Computed values

an optimally tuned hybrid with spin-orbit coupling gives sulvanite (Cu3VS4) (using the r²SCAN-relaxed structure) a computed least direct gap of 2.55 eV.

DD-RSH-CAM with spin-orbit coupling predicts that cubic silver tungstate (using the r²SCAN-relaxed structure) has a computed least direct gap of 4.54 eV. In experiments on it, the band gap is 3.21 eV (powder, diffuse reflectance).

HSEsol predicts that monoclinic gallium(III) sulfide [Cc, no. 9] has a computed least direct gap of 2.95 eV. Measurements on Ga2S3 (Cc) find an optical gap of 3.44 eV (α, monoclinic).

HSE06 hybrid DFT predicts that indium fluoride (InF3) [R-3c, no. 167] has a computed least direct gap of 6.32 eV. In the lab, InF3 (R-3c) shows a band gap of 8.2 eV.

r2SCAN0 predicts that barium titanium germanate (Ba2TiGe2O8) [Cmm2, no. 35] has a computed least direct gap of 6.86 eV.

r2SCANh gives Tb4GaSbS9 [Aea2, no. 41] (using the r²SCAN-relaxed structure) (remark: 4f levels left out) a computed least direct gap of 3.21 eV. When it is measured, the band gap is 2.44 eV (orthorhombic).

G₀W₀@r2SCAN gives Cs2HgSe2 [Pbam, no. 55] (structure from r2SCAN with the rVV10 vdW correction) a computed least direct gap of 3.77 eV. In experiments on it, the optical gap is 3.0 eV (at an unstated temperature, by diffuse reflectance, on a powder).

HSE06+D3 predicts that RbOs2O6 beta-pyrochlore has a computed least direct gap of 0.47 eV.

HSE06 with spin-orbit coupling predicts that ε-tellurium tetraiodide (structure from r2SCAN with the rVV10 vdW correction) has a computed least direct gap of 1.93 eV.

DD-RSH-CAM with spin-orbit coupling predicts that indium hydroxide (In(OH)3) [R-3, no. 148] (using the r²SCAN-relaxed structure) has a computed least direct gap of 6.88 eV. In experiments on In(OH)3 (Im-3), the band gap is 5.15 eV.

B3LYP predicts that orthorhombic SiSe2 [Ibam] (on the r2SCAN+rVV10 structure) (remark: it relaxed far from the starting structure) has a computed least direct gap of 3.20 eV.

GGA-PBE gives Ba4B11O20F [Cmc2_1, no. 36] a computed least direct gap of 4.98 eV.

DD-r2SCANH predicts that K3SmAs2S8 [C2/c, no. 15] (structure from r2SCAN with the rVV10 vdW correction) (remark: 4f levels left out) has a computed least direct gap of 3.79 eV. Experiment gives it a band gap of 2.2 eV (UV/vis/NIR spectroscopy).

r2SCAN+rVV10 predicts that monoclinic tungsten trioxide [P2_1/c, no. 14] has a computed least direct gap of 2.26 eV. As measured, it has a smallest direct gap of 3.5 eV (direct optical gap, photoelectrochemical).

r2SCANh gives cesium silver bismuth chloride double perovskite [Fm-3m, no. 225] a computed least direct gap of 3.86 eV.

LC-ωPBE gives Ag2MoI4O14 [C2/c, no. 15] (using the r²SCAN-relaxed structure) a computed least direct gap of 8.59 eV.

HSE06, corrected for spin-orbit coupling gives marcasite-type ruthenium diantimonide a computed least direct gap of 0.93 eV. When it is measured, the smallest direct gap is 0.79 eV (orthorhombic marcasite-type, single crystal, along c, infrared reflectivity).

r2SCAN+D3 gives Ca5(BO3)3F [Cm, no. 8] a computed least direct gap of 4.97 eV.

revPBE gives iridarsenite (iridium diarsenide) a computed least direct gap of 0.87 eV.

HSEsol gives InSb2S4Cl [C2/m] a computed least direct gap of 2.22 eV. In the lab, it shows a band gap of 1.8 eV (UV-vis diffuse reflectance).

r2SCAN0 predicts that RbAuI3 [C2/m, no. 12] (structure from r2SCAN with the rVV10 vdW correction) has a computed least direct gap of 1.56 eV.

LAK predicts that In4(P2S6)3 [P2_1/c, no. 14] (structure from r2SCAN with the rVV10 vdW correction) has a computed least direct gap of 2.39 eV.

vdW-DF-cx gives monoclinic thallium gallium diselenide (remark: it relaxed far from the starting structure) a computed least direct gap of 1.16 eV.

GGA-PBE predicts that CsSc(SeO3)2 [Pnma, no. 62] has a computed least direct gap of 4.22 eV. Measurements on it find an optical gap of 5.2 eV (298 K, UV-vis diffuse reflectance).

B3LYP gives potassium dimolybdate (K2Mo2O7) [P-1, no. 2] a computed least direct gap of 5.28 eV.

CAM-B3LYP gives AgBiP2S6 [P-1, no. 2] (structure from r2SCAN with the rVV10 vdW correction) a computed least direct gap of 4.75 eV. When it is measured, the band gap is 1.7 eV (powder, 295 K, diffuse reflectance).

r2SCANh predicts that sulvanite-type copper niobium sulfide has a computed least direct gap of 2.97 eV.

HISS gives rhodium(III) oxide (Rh2O3) [R-3c, no. 167] (using the r²SCAN-relaxed structure) a computed least direct gap of 3.87 eV. Measurements on Rh2O3 (III, Pbca) find a band gap of 1.2 eV.

B3LYP gives tungsten tetrachloride (WCl4) [C2/m, no. 12] a computed least direct gap of 1.86 eV.

DD-RSH-CAM with spin-orbit coupling gives monoclinic magnesium tungstate (using the r²SCAN-relaxed structure) a computed least direct gap of 6.24 eV. Measurements on it find an optical gap of 4.17 eV (at an unstated temperature, by ultraviolet–visible spectroscopy, on a sample made by solid-state reaction).

PBE0 gives cerussite (lead carbonate) a computed least direct gap of 5.62 eV. Experimentally, PbCO3 (Pnma) has a band gap of 4.4 eV.

optB86b-vdW gives Y3Ga5O12 garnet a computed least direct gap of 3.49 eV. Experimentally, it has a band gap of 6.6 eV (garnet, 298 K).